DFT results

r2SCAN meta-GGA gives the (1 0 0) surface of tetragonal WPt4Cu3 in I4/mmm (7.8-Å-thick slab) a mean NN distance of 2.595 Å, a separation of the film's two opposite outermost atomic planes of 6.052 Å and a shortest interatomic distance d_min of 2.541 Å.
r²SCAN+SOC gives W substituting for Ti in trigonal TiNbSi in P31m (site fraction 1/9) (remark: doubtful: it includes the strain energy of another functional's geometry) a substitution energy E_sub of 1.27 eV.
r²SCAN+D3(BJ)-ATM predicts that tetragonal NaTaN2 in I-42d has a computed electronic band gap of 3.12 eV.
HSE12 predicts that the (11-20) surface of rhombohedral Au4In2Sb in R-3m (5.4-Å-thick slab) (remark: doubtful) has a D(E) averaged from about 0.2 eV below to about 0.2 eV above EF of 0.274 states/eV per atom.
mBEEF gives Ta3Pd in Pm-3n (remark: doubtful: the average over energy may be far from the value at the Fermi level itself, and can even change the other way) a D(E) averaged from about 0.4 eV below to about 0.4 eV above EF of 0.949 states/eV per atom.
SevenNet-0 (machine-learned potential) gives neutral antisite Ti on the Pd sublattice in rhombohedral Ti2PdN in R-3m (28-atom supercell, referenced to the pure elements) a defect formation enthalpy ΔHf of 0.52 eV.
HSE06 hybrid DFT gives φ-AgIn2 (remark: doubtful: it includes the strain energy of another functional's geometry) a formation energy of -0.05 eV per atom.
r²SCAN+SOC predicts that the (11-20) surface of hexagonal Ti4AuGaC2 in P-6m2 (7.6-Å-thick slab) has a D(E) averaged from about 0.2 eV below to about 0.2 eV above EF of 0.636 states/eV per atom.
DFT-LDA gives Hf substituting for Mo in cubic perovskite BaMoO3 in Pm-3m (1 in 8) (remark: doubtful: it includes the strain energy of another functional's geometry) a substitution energy E_sub of -4.22 eV.
TM predicts that monoclinic Ir2Sn3 in C2/c has a computed electronic band gap of 0.00 eV.
mBEEF gives a two-dimensional structure of trigonal CdI2 in P-3m1 (1 ML) (remark: doubtful: it includes the strain energy of another functional's geometry) a formation energy of -0.73 eV per atom.
PET-MAD-S 1.6 (machine-learned potential) gives Pb substituting for Al (site 2 of 3) in orthorhombic Al3P2As in Cmc21 (site fraction 1/36) a substitution energy E_sub of 2.02 eV.
EAM (force field) gives orthorhombic FeCo4Pt5 in Pmmm (remark: without LO-TO splitting) a highest Γ-point phonon frequency of 243 cm⁻¹.
MACE-MPA-0 (machine-learned potential) gives monoclinic Li11MgNi4Ag2 in Cm a bulk modulus K of 39 GPa.
HSE06 hybrid DFT gives neutral antisite vanadium on the Zr sublattice in cubic HfZrV4 in F-43m (24-atom supercell, referenced to the pure elements) (remark: doubtful: it includes the strain energy of another functional's geometry) a defect formation enthalpy ΔHf of -0.07 eV.
DFT (PBEsol) gives neutral antisite Rh on the Ga sublattice in B2 RhGa in Pm-3m (32 atoms per supercell) a D(E) averaged from about 0.4 eV below to about 0.4 eV above EF of 0.436 states/eV per atom.
HSEsol gives a sheet of AsP in R-3m (2 layers) a computed minimum direct energy gap of 2.341 eV. Experiment gives bulk P0.5As0.5 (alloy, Cmce) a band gap of 0.26 eV (absorption edge from polarised infrared reflection).
vdW-DF2 gives the (1 0 0) surface of tetragonal CoPt8 in I4/mmm (12.4-Å-thick slab) an electron work function of 5.63 eV.
r2SCAN meta-GGA gives a (11-20) film of PbTe (about 11 Å thick, with Ge for the outermost Pb) a computed minimum direct energy gap of 0.152 eV.
MACE-MPA-0 (machine-learned potential) predicts that Pd2Au3In2 in C2/m has a frequency of the lowest Γ-point optical mode (negative values denote imaginary frequencies) of 47.33 cm⁻¹.
rMS-RPBEl gives a neutral vacancy on the Ge sublattice in hexagonal Nb2BGe in P63/mmc (32-atom supercell, referenced to the pure elements) (remark: doubtful: it includes the strain energy of another functional's geometry) a defect formation enthalpy ΔHf of 2.73 eV.
WC gives a neutral vacancy on the Si sublattice (site 2 of 4) in triclinic SnGe11Si4 in P1 (32-atom supercell, referenced to the pure elements) (remark: doubtful: it includes the strain energy of another functional's geometry) a defect formation enthalpy ΔHf of 2.32 eV.
DFT (PBEsol) gives the (101) surface of La4Y4Sc in I4/mmm (9.1 Å film) a D(E) averaged from about 0.2 eV below to about 0.2 eV above EF of 2.041 states/eV per atom.
DFT (PBEsol) predicts that Ag2IrCu21 in P2/m has a mean atomic volume of 11.9 Å^3/atom.